Task: estimate the HSE result for a neutral vacant O site (Va_{O}) in VLuNO (P4/mmm) (32-site supercell).
Answer: computed width of the largest electronic gap close to EF 1.792 eV, computed HOMO-LUMO gap 1.792 eV, cell spin magnetic moment 0.000 μ_B and largest single-site spin moment (m_max) 2.499 μ_B

Task: estimate the r2SCAN+rVV10 result for a neutral vacant Pb site (VPb) (site 2 of 4) in Pb8S4Se3Te (P-1) (32-site supercell).
Answer: computed width of the largest electronic gap close to EF 0.774 eV and computed HOMO-LUMO gap 0.000 eV

Task: estimate the r2SCAN+rVV10 result for Sb substituting for As (SbAs) (site 3 of 4) in AlIn2PAs2 (P3m1) (1 of 16 replaced).
Answer: computed width of the largest electronic gap close to EF 0.698 eV and computed HOMO-LUMO gap 0.698 eV

Q: What does r²SCAN give for Bi substituting for vanadium (Bi_{V}) in zircon-type yttrium vanadate (1 of 6 replaced)?
A: The computed width of the largest electronic gap close to EF is 2.515 eV and the computed HOMO-LUMO gap is 2.515 eV.
As measured, undoped YVO4 (I41/amd) has a band gap of 3.8 eV.

Task: estimate the B3LYP result for YBa3Sb3 (C2/c).
Answer: computed width of the largest electronic gap close to EF 1.292 eV and computed HOMO-LUMO gap 1.292 eV

Task: estimate the HSE result for Sc substituting for Lu (ScLu) in thortveitite-type lutetium disilicate (Sc doping level: 16.7%).
Answer: computed width of the largest electronic gap close to EF 6.577 eV and computed HOMO-LUMO gap 6.577 eV
As measured, undoped Lu2Si2O7 (C2/m) has an optical gap of 7.15 eV (10 K, exciton peak in synchrotron VUV luminescence excitation).

Q: What does B3LYP give for Sr2GeO4 (Ama2)?
A: The computed width of the largest electronic gap close to EF is 5.193 eV and the computed HOMO-LUMO gap is 5.193 eV.

Q: What does RS-DDH give for P substituting for Te (PTe) (site 3 of 3) in magnesium telluride (MgTe) (R3m) (1 of 12 replaced) (remark: doubtful: a hybrid seldom loses a moment, so this one has probably kept a false state from its start)?
A: The computed width of the largest electronic gap close to EF is 3.031 eV, the computed HOMO-LUMO gap is 0.000 eV, the cell spin magnetic moment is 0.001 μ_B and the largest single-site spin moment (m_max) is 0.004 μ_B.
In experiments on undoped MgTe (phase not stated), the band gap is 3.49 eV.